Calculated properties

rhombohedral FOY in #166, at 10 GPa; DFT-PBE; average volume per atom: 12.6 A^3/atom [expt.: FOY (R-3m) at ambient pressure: volume 13.10 Å³/atom (diffraction)]
half-Heusler GaLiSi; DFT (LDA); average volume per atom: 16.0 A^3/atom [expt.: volume 18.83 Å³/atom (diffraction)]
CaGaSiH in P3m1, +3% biaxial strain in the (0001) plane; DFT-PBEsol; average volume per atom: 17.1 A^3/atom [expt.: unstrained CaGaSiH (P3m1): volume 17.26 Å³/atom (diffraction)]
delafossite AgInO2 in R-3m, +1% biaxial strain in the (0001) plane; PET-MAD-S 1.6+D3(BJ) (machine-learned potential); average volume per atom: 14.8 A^3/atom [expt.: unstrained AgInO2 (R-3m): volume 14.63 Å³/atom (diffraction)]
2H-GeSi, +3.6% biaxial strain in the (0001) plane; DFT (LDA); average volume per atom: 21.9 A^3/atom
CNNaS in #160; PET-OMAD-S (machine-learned potential); average volume per atom: 19.7 A^3/atom [expt.: CNNaS (Pnma): volume 19.36 Å³/atom (diffraction)]
NaCl-type LaTe; DFT (LDA); average volume per atom: 31.9 A^3/atom [expt.: volume 33.32 Å³/atom (diffraction)]
rhombohedral AlF3, -3% biaxial strain in the (0001) plane; BLYP; average volume per atom: 11.6 A^3/atom [expt.: unstrained AlF3 (R-3c): volume 10.90 Å³/atom (diffraction)]
AlGa2P3 in #156; GFN1-xTB (tight binding); average volume per atom: 22.1 A^3/atom
half-Heusler TiNiSn in F-43m; PET-OMAD-S (machine-learned potential); average volume per atom: 16.9 A^3/atom [expt.: volume 17.47 Å³/atom (diffraction)]
PdNiSn2 in P-3m1; optB86b-vdW; average volume per atom: 18.6 A^3/atom
Au2S in #224, +2% biaxial strain in the (001) plane; DFT (r2SCAN); average volume per atom: 24.5 A^3/atom [expt.: unstrained Au2S (Pn-3m): volume 21.09 Å³/atom (diffraction)]
Hf2VN3 in I4/mmm; DFT-PBE (remark: doubtful); average volume per atom: 11.0 A^3/atom
BCLi in #194, +1% uniaxial strain along [1-100]; DFT-PBE; average volume per atom: 7.7 A^3/atom
LiPN2 in I-42d; MACE-MPA-0 (machine-learned potential); average volume per atom: 9.5 A^3/atom [expt.: volume 9.31 Å³/atom (diffraction)]
TaTiMo2 in P2/m; DFT (r2SCAN); average volume per atom: 16.3 A^3/atom
AgIr2Ni in #123; PET-OMat-S (machine-learned potential); average volume per atom: 14.3 A^3/atom
HI3K4 in #221; DFT-PBEsol; average volume per atom: 40.5 A^3/atom
AgAu2Sn in #187; DFT-PBE; average volume per atom: 22.7 A^3/atom
Cu3Pt in #221; MEAM (force field); average volume per atom: 12.7 A^3/atom
CsCl-type BrCs in #221; DFT-PBEsol; average volume per atom: 38.3 A^3/atom
InN2Sc in #129, 2 + 2 superlattice; PET-OMat-S (machine-learned potential); average volume per atom: 12.3 A^3/atom
MgSc in R-3m; rev-vdW-DF2; average volume per atom: 23.3 A^3/atom
F4KNa3 in #221; PET-OMAD-S (machine-learned potential); average volume per atom: 14.5 A^3/atom
GeIn2MgN4 in #82; PET-OMAD-S (machine-learned potential); average volume per atom: 13.5 A^3/atom
Co2P in #225; DFT-PBEsol; average volume per atom: 11.0 A^3/atom [expt.: Co2P (Pnma): volume 10.92 Å³/atom (diffraction)]
rutile SnO2 in P42/mnm, -1% uniaxial strain along [001]; PET-MAD-S 1.6 (machine-learned potential); average volume per atom: 12.0 A^3/atom [expt.: unstrained SnO2 (P42/mnm): volume 11.92 Å³/atom (diffraction)]
A15 SiV3 in #223; MACE-MPA-0 (machine-learned potential); average volume per atom: 12.7 A^3/atom [expt.: volume 13.24 Å³/atom (diffraction)]
layered CoLiO2; DFT-PBEsol; average volume per atom: 7.9 A^3/atom [expt.: volume 8.06 Å³/atom (diffraction)]
TiVC2 in P4/mmm; DFT-PBEsol; average volume per atom: 9.3 A^3/atom
hexagonal close-packed Lu, at 2 GPa; DFT-PBEsol; average volume per atom: 26.5 A^3/atom [expt.: Lu (P63/mmc) at ambient pressure: volume 29.69 Å³/atom (diffraction)]
HfN4V2Zr in #123; DFT-PBEsol; average volume per atom: 10.3 A^3/atom